Calculations on elpasolite CrKCs2F6 with HSE06 hybrid DFT yield a calculated direct band gap of 5.96 eV.

With r2SCAN meta-GGA, we obtain for C16 NiZr2 (NM calculation) an atomic volume of 18 A^3/atom. In experiments on NiZr2 (I4/mcm), the volume is 18.32 Å³/atom (diffraction).